Calculations on CoLiO₄P (C2/c, monoclinic) with HSE06 yield a calculated widest gap near the Fermi level of 4.415 eV, a calculated gap between filled and empty levels of 4.415 eV and a largest spin moment on one atom of 2.703 μB. Experiment gives CoLiO4P (Pnma) an optical gap of 4.6 eV (powder, main absorption edge in diffuse reflectance). Experiment gives CoLiO4P (olivine, Pnma) an ordered moment of 3.35 μB (for Co).
With N12, we obtain for Pb₄S₄SeSn₄Te₃ (Cm, monoclinic) a hole mass (harmonic mean over directions) of 0.141 m_e.
Calculations on TiRh2Co (C2/m) with GAM yield a net moment of 0.6 μB per atom.
Calculations on Fe₂RhTi (F-43m, cubic) with PBEsol yield a density of states within about 0.2 eV of the Fermi level of 0.480 states/eV per atom, a mean Fermi velocity of 2.731 10⁵ m/s, a spin polarisation near the Fermi level of -48.10 %, a shear modulus (Hill average) of 87.14 GPa, a Young's modulus (Hill average) of 230.1 GPa and an elastic constant C11 of 309.2 GPa.
With rev-vdW-DF2, we obtain for the neutral iridium vacancy (VIr) (12-fold site) in Ir₂Mg (P6₃/mmc, hexagonal) (36-atom supercell) a density of states within about 0.4 eV of the Fermi level of 0.714 states/eV per atom.
With HISS, we obtain for the (100) surface of RhAg2F8 (C2/m) (14.5 Å film) a net moment of 0.3 μB per atom.
Calculations on a neutral palladium-on-platinum antisite defect (PdPt) in Cu₃Pd₃Pt (R-3, rhombohedral) (28-atom supercell) with MS0 yield a density of states within about 0.4 eV of the Fermi level of 0.888 states/eV per atom.
Calculations on the (100) surface of Co3Pt3Ni2 (Immm) (5.4 Å film) with PBEsol yield a work function of 5.1 eV.